DFT results

Crystal & Space group & Functional & Result & experiment \\
\hline
V2Mo & P-3m1 & LDA & theoretical energy gap 0.00 eV & - \\
BaSrSi & P4$_2$/mmc & SevenNet-0 (machine-learned potential) & elastic constant C$_{44}$ 2.62 GPa; VRH Poisson's ratio 0.379; longitudinal sound velocity v$_l$ (polycrystalline) 3.058 km/s; transverse acoustic velocity v$_T$ in polycrystalline form 1.348 km/s; θ$_D$^el 132.5 K & - \\
HfNbTa2C4 & P2/m & optB86b-vdW & average DOS within approximately ±0.2 eV of the Fermi level 0.330 states/eV per atom & - \\
M'-LuTaO4 & P2/c & r²SCAN & theoretical density 9.720 g cm⁻³; mean nearest-neighbor separation 1.972 Å; a 5.068 Å; b lattice parameter 5.422 Å; lattice constant c 5.251 Å; lattice parameter β (conventional cell) 96.14 ° & a = 5.237, b = 5.424, c = 5.058 Å (M'-type fergusonite, P2/a, ceramic, P2/a setting, powder XRD, on the paper's own axes); LuTaO4 (phase not stated): density 9.75 g/cm³ \\
BaCa2Y & P4/mmm & GGA-PBEsol & mean ρ$_0$ × λ over crystal directions 28.12 10⁻¹⁶ Ω m²; ρ$_{0λ}$ within the basal plane 22.97 10⁻¹⁶ Ω m²; ρ$_0$ × λ (∥ c) 50.94 10⁻¹⁶ Ω m²; VRH Poisson's ratio 0.266; longitudinal sound velocity v$_l$ (polycrystalline) 3.237 km/s; transverse acoustic velocity v$_T$ in polycrystalline form 1.829 km/s & - \\
MgAl2GeN4 & I-42m & GGA-PBEsol & static relative permittivity 8.7 & - \\
FeMn$_2$CrTa$_2$ & C2/m & GGA-PBEsol & formation energy -0.23 eV atom⁻¹ & - \\
Al$_2$GaP$_3$ & I$\bar{4}$m2 & GGA-PBEsol & volume 20.3 A^3/atom & - \\